Simulation summary

As measured, Na2ZnGe2Se6 (I4/mcm) has a volume of 25.62 Å³/atom (293 K, diffraction). According to BEEF-vdW, Na2ZnGe2Se6 (space group I4/mcm) has an average volume per atom of 27.8 Å^3/atom.
In the lab, BaTm2CuO5 (Pnma) shows a volume of 13.39 Å³/atom (diffraction). At the PBE0 level, green phase BaTm2CuO5 shows an average volume per atom of 13.2 Å^3/atom.